We ran GGA-PBEsol on YSc2Si4 [Immm] and found that its θD^el is 529.3 K.
We ran r²SCAN on La3S4 [Cmmm] and found that its θD^el is 281.2 K. In experiments on La3S4 (I-43d), the Debye temperature is 227 K (calorimetric, low-temperature heat capacity).
When Ba2SnOS3 [Immm] is calculated with AM05, the θD^el is 258.4 K.
When AgGaClBr3 [P1] is calculated with GGA-PBEsol, the θD^el is 99.12 K.
When Sr4Bi2S [I4/mmm] is calculated with GGA-PBEsol, the θD^el is 195.6 K and the hole effective mass (harmonic mean over directions) is 0.123 m_e.
We ran PET-OMat-S (machine-learned potential) on MgMnRu2 [R-3m] and found that its θD^el is 400.6 K.
We ran SevenNet-0 (machine-learned potential) on Pb4S2SeTe [R-3m] (R-3m atomic arrangement with 20% mixed pairs) and found that its θD^el is 173.7 K.
When MgCdTe2 [P4/mmm] is calculated with GGA-PBEsol, the θD^el is 225.8 K.
When LiYbTe2 [R-3m] is calculated with GGA-PBEsol, the θD^el is 207.2 K.
When Li7In [P-1] is calculated with r²SCAN, the θD^el is 289.6 K.
We ran PET-MAD-S 1.6 (machine-learned potential) on Y2TeS [R-3m] and found that its θD^el is 299.3 K.
When ZrTiSi3 [Cmmm] is calculated with GGA-PBEsol, the θD^el is 509.3 K.
When MnFe2 [Cmcm] is calculated with GGA-PBEsol, the θD^el is 708.2 K.
We ran GGA-PBEsol on NaAlTe2 [P-3m1] and found that its θD^el is 235.3 K.
When LaNi2In [Amm2] is calculated with SevenNet-l3i5 (machine-learned potential), the θD^el is 210.1 K.
We ran r²SCAN on CuPbSeF [P4/nmm] and found that its θD^el is 205.8 K.
When Fe2NiZnC [P4/mmm] is calculated with GGA-PBEsol, the θD^el is 530.8 K.
We ran GGA-PBEsol on PdPbS [Pca21] (on the lattice of PdSnS) and found that its θD^el is 250.5 K.
We ran MACE-MPA-0 (machine-learned potential) on CoIr4Fe3 [I4/mmm] and found that its θD^el is 406.9 K.
We ran HSE12s on PdCu2Ag [P4/mmm] and found that its θD^el is 267.0 K.
When SrZn2YTe4 [P2/m] is calculated with r²SCAN, the θD^el is 153.2 K.
We ran r²SCAN on BaSrSTe [R3m] and found that its θD^el is 230.1 K.
When PdSnS [Pca21] is calculated with r²SCAN, the θD^el is 325.4 K.
We ran PET-MAD-S 1.6 (machine-learned potential) on Ga2B3N5 [Cm] and found that its θD^el is 1045 K.